## MoReSe₃S, 2D form, uniaxial Δa/a_0 = +2.4%, with a the shortest lattice vector
DFT-LDA results
work function: 4.5 eV

## GeSi₂N₄ in Imma
DFT (PBEsol) results
remark: without LO-TO splitting
top zone-centre optical mode: 903 1/cm

## 6H-SiC in P63mc, +1% biaxial strain in the (0001) plane
HSE06@PBE results
theoretical minimum direct band gap: 4.159 eV
lab value: unstrained SiC (3C, F-43m): smallest direct gap = 6.0 eV (298 K)

## TiTaSiGe in Pmmm, (001) plane strained biaxially by +2%
rev-vdW-DF2 results
density of electronic states g(E) within roughly 0.2 eV on either side of the Fermi level: 0.484 states/eV per atom
energy relative to the unstrained structure: 7.313 meV per atom
average in-plane stress (tensile positive): 3.497 GPa

## ordered MnSe₀.₂₅Te₀.₇₅ in P6̄m2
PET-OMat-S (machine-learned potential) results
remark: not the ground state
heat of formation: -0.2 eV atom⁻¹

## 3R-MoS₂, (0001) plane strained biaxially by +0.5%
PET-MAD-S 1.6+D3(BJ) (machine-learned potential) results
cell volume per atom: 18 Å^3/atom
lab value: unstrained MoS2 (R3m): volume = 17.61 Å³/atom (diffraction)

## MgScLuO₄ (magnesium scandium lutetium oxide) in I4mm
SevenNet-0 (machine-learned potential) results
cell volume per atom: 11 Å^3/atom

## TaNb5N6 in C2/m
DFT (PBEsol) results
shortest N–neighbor distance in the first coordination shell: 2.095 Å
maximum distance from N to its first-shell neighbors: 2.291 Å

## YN (yttrium nitride) in P4/nmm
DFT (PBEsol) results
relative energy (rocksalt phase = 0): 490.4 meV per atom

## intermetallic AgCuIn in R3m
DFT-LDA results
mean magnitude of the group velocity on the Fermi surface: 10.77 10⁵ m/s

## intermetallic InBi in P4/nmm, -1.2% uniaxial strain parallel to [001]
DFT (PBE) results
min. optical phonon freq. at Γ (imag. as negative): 41.69 1/cm

## YSc₂Al₂N₅ (yttrium scandium aluminum nitride) in Immm
DFT (PBEsol) results
harmonic average of the effective mass of holes over crystal directions: 0.400 m_0